According to r2SCAN, LuMgRhSn [F4̄3m] has a formation energy per atom of -0.58 eV/atom.

According to PBE, Ce2PTe [R-3m] has a formation energy per atom of -1.49 eV/atom.

According to r2SCAN, LiTiAl₂ [I4/mmm] has a maximum local moment m_max of 0.86 Bohr magnetons, a magnetisation μ_0M of 0.00 T, an unsigned degree of spin polarisation at E_F of 0.0 % and an energy advantage of parallel spin alignment over the best alternative arrangement of -39.2 meV per magnetic atom.

At the DFT (HSE06) level, FeF₂ [C2/m] (start: HSE06) shows a HSE06 starting-point band gap for G0W0 of 3.27 eV.

At the r2SCAN level, BaNiPdP₂ [P4/nmm] shows a theoretical density of 6.14 g/cc, an E_coh per atom of 4.36 eV/atom and a Fermi-level density of states of 0.635 per eV per atom.

At the r2SCAN level, Hf₂Ru₄BeAs [P4/mmm] shows an atomic volume of 14.6 Å^3/atom.

According to r2SCAN, Ni₂GaGe [P2₁] has a net magnetization of 0.00 μB/atom.

At the r2SCAN level, CsNa₃Th₂F₁₂ [P3] shows a formation energy per atom of -3.83 eV/atom.

At the r2SCAN level, Ni₃HgSnS₂ [R3̄m] shows a bulk modulus of 87 GPa.

At the r²SCAN+rVV10 level, Ac₂TcO₄ [I4/mmm] shows a theoretical density of 8.98 g/cc, a decomposition energy ΔE_d (compound minus competing phases) of 107 meV/atom and an E_coh per atom of 6.61 eV/atom.

According to r2SCAN, TiMo₃Sn [R3m] (non-spin-polarized) has a computed electronic band gap of 0.00 eV.

According to r2SCAN, K₄PbO₄ [P4̄2₁c] has an atomic volume of 19.7 Å^3/atom. In the lab, K4PbO4 (P-1) shows a volume of 20.79 Å³/atom (diffraction).

At the r2SCAN level, YNi5 [P6/mmm] shows a theoretical density of 7.99 g/cc, a decomposition energy ΔE_d (compound minus competing phases) of -36 meV/atom, an E_coh per atom of 4.86 eV/atom and a Fermi-level density of states of 0.72 per eV per atom. Experimentally, YNi5 (P6/mmm) has a density of 7.76 g/cm³ (CaCu5 type, X-ray density from lattice constants).

According to PBE, Na2Cu2Si4O11 [P-1] has a theoretical density of 2.79 g/cc, a decomposition energy ΔE_d (compound minus competing phases) of 36 meV/atom and an E_coh per atom of 5.40 eV/atom.

According to HSE06, CuAuI4 [P2/c] (no spin) has a computed smallest valence-to-conduction band separation at the same k-point of 0.58 eV and a theoretical density of 5.25 g/cc.

At the r2SCAN level, Li₄Ge [Pnma] shows an atomic volume of 16.1 Å^3/atom.